Calculated properties

formula & space group & case & functional & remark & result & lab value \\
\hline
Zn2AlBiO6 & R3 & - & DFT-r2SCAN & - & mean atomic volume 10.8 A^3/atom & - \\
fcc platinum & - & (111) plane strained biaxially by +2.25% & DFT-r2SCAN & - & mean atomic volume 15.6 A^3/atom & unstrained Pt (Fm-3m): volume 15.09 Å³/atom (diffraction) \\
W2TiMoSe8 & Pmm2 & - & r2SCAN+rVV10 & - & lowest q = 0 optical phonon frequency ν$_{opt}$ (minus sign if imaginary) 22.08 cm^-1 & - \\
BeZn$_{3}$S$_{4}$ & #215 & - & MACE-MPA-0+D3(BJ) (machine-learned potential) & without LO-TO splitting & maximum zone-center phonon frequency (no LO-TO splitting) 491 cm^-1 & - \\